Calculated properties

Crystal	Symmetry	System	Functional	Remark	Result	measured
VSe (vanadium(II) selenide)	P6_3/mmc	-	DFT (LDA)	doubtful: it includes the strain energy of another functional's geometry	enthalpy of formation -0.47 eV/atom	-
VNbO4	Cmmm	-	DFT-PBEsol	-	density of states at the Fermi energy 0.543 states/eV per atom; near-E_F spin polarization 82.33 %; largest on-site spin moment 1.482 Bohr magnetons	-
GaScO3	R-3	R-3 ordering, 25% unlike pairs	MACE-MPA-0 (machine-learned potential)	-	configurational energy (R3c ordering taken as zero) 1.979 meV per atom	-
Cd2Hg2ZnTe5	R3m	+1.5% biaxial strain in the (0001) plane, other dimensions held	Stillinger-Weber (force field)	-	strain energy 4.822 meV per atom; average in-plane stress (tensile positive) 1.530 GPa	-
ScSiGeNbO8	I-4m2	-	DFT-HSE06	-	calculated bandgap energy 4.67 eV	-
LiInTe2 (lithium indium ditelluride)	P3m1	under biaxial strain of +2.25% in the (0001) plane	DFT-PBE	without LO-TO splitting	ω_max(Γ) 319 cm-1	-
AlGaPAs	I212121	-	PET-OMat-S (machine-learned potential)	-	mean atomic volume 22.2 Å3/atom	-
VHfN2	P-6m2	-	PET-OMAD-S (machine-learned potential)	-	compression modulus 276 GPa	-
ordered SnS0.6Se0.4	Imm2	-	DFT-PBE	-	calculated density 5.329 g cm⁻³; ⟨d_NN⟩ 2.822 Å; a-axis lattice constant 4.197 Å; b lattice parameter 20.98 Å; lattice constant c 5.997 Å; average nearest-neighbor distance at the 6-coordinate Sn site 2.982 Å	-
InGaAs2	P3m1	+1.5% biaxial strain in the (11-20) plane	DFT-PBEsol	-	a-axis lattice constant 4.184 Å; lattice constant c 6.954 Å; calculated density 5.335 g cm⁻³; ⟨d_NN⟩ 2.527 Å; shortest In–neighbor distance in the first coordination shell 2.598 Å; maximum first-shell In–neighbour separation r_max 2.663 Å	-
Mn2Sb (dimanganese antimonide)	P4/nmm	FM	DFT-PBE	-	DOS near E_F (about ±0.2 eV) 0.865 states/eV per atom; near-E_F spin polarization -20.03 %; largest on-site spin moment 2.924 Bohr magnetons	Mn2Sb (P4/nmm): ordered moment = 3.9 μB (for Mn, site II, neutron diffraction)
Co7Mn	P4/mmm	-	DFT (LDA)	-	DOS near E_F (about ±0.2 eV) 1.476 states/eV per atom; near-E_F spin polarization -64.75 %; largest on-site spin moment 2.751 Bohr magnetons	-
ReMo3S5Se3	P3m1	-	rev-vdW-DF2	-	mean atomic volume 18.7 Å3/atom	-
InScYN3	P3m1	-	DFT-PBE	doubtful	hole effective mass m_h* harmonically averaged over directions 0.419 m0	-
w-aluminium nitride	-	-1.6% uniaxial deformation along [0001]	PBEsol+D3	without LO-TO splitting	ω_max(Γ) 742 cm-1	AlN (F-43m): highest zone-centre phonon = 646 cm⁻¹ (film, infrared spectroscopic ellipsometry)
RuCoNiSi6	I4mm	at 6 GPa	TPSS	-	DOS near E_F (about ±0.2 eV) 0.336 states/eV per atom	-